Calculated properties

## MgNi₂CoC [P4/mmm, no. 123]
SevenNet-0 (machine-learned potential) results
volume: 11.0 Å³/atom

## CdZnSrF₆ [P312, no. 149]
CHGNet 0.3.0 (machine-learned potential) results
volume: 16.1 Å³/atom

## polar orthorhombic hafnium dioxide [Pca2₁, no. 29], -1% uniaxial strain along [010]
r2SCAN meta-GGA results
volume: 10.9 Å³/atom
experimental value: unstrained HfO2 (P21/c): volume = 11.53 Å³/atom (diffraction)

## AlInCuLiTe₄ [I4̄, no. 82]
r2SCAN meta-GGA results
volume: 30.0 Å³/atom

## AlInAgMg [Cm, no. 8]
MACE-MPA-0 (machine-learned potential) results
volume: 21.7 Å³/atom

## barium monoselenide [R3m, no. 160]
PET-OMat-S (machine-learned potential) results
volume: 37.4 Å³/atom
experimental value: BaSe (Fm-3m): volume = 35.94 Å³/atom (diffraction)

## ordered In₀.₇₅Al₀.₂₅N [R3̄m, no. 166]
DFT-LDA results
volume: 11.3 Å³/atom

## Ga₂ZnAgSr [I4̄m2, no. 119]
r2SCAN meta-GGA results
volume: 21.0 Å³/atom

## CoZrSi [P4/nmm, no. 129]
DFT-LDA results
volume: 14.4 Å³/atom

## AgF₂H [P6₃/mmc, no. 194]
DFT (PBEsol) results
volume: 13.9 Å³/atom

## W₃S₅Se [P3m1, no. 156]
r²SCAN+D3(BJ)-ATM results
volume: 18.6 Å³/atom

## NiNb₂Si₂ [P4/mbm, no. 127]
DFT-LDA results
volume: 13.9 Å³/atom